* trigonal GeSn₅ (P3m1, no. 156), uniaxial strain ∥ [0001]: -1.5%: RPBE average volume per atom 35.8 Å³/atom
* MoAl2 (P4/mmm): PBE average volume per atom 19.2 Å³/atom
* In2GaPAs2 (P3m1): PBE average volume per atom 26.8 Å³/atom
* hexagonal LaPd₂ (P6/mmm, no. 191): PBEsol average volume per atom 21.8 Å³/atom
* Fe4Co3Ni (Cmmm): PBE average volume per atom 11.6 Å³/atom
* trigonal GaBP₂ (P3m1, no. 156): LDA average volume per atom 15.5 Å³/atom
* PbGe2SiO8 (C2), +1% uniaxial strain along [100]: PBE average volume per atom 16.4 Å³/atom
* α-elemental iron: PET-OMat-S (machine-learned potential) average volume per atom 11.4 Å³/atom [experiment: volume 11.84 Å³/atom (diffraction)]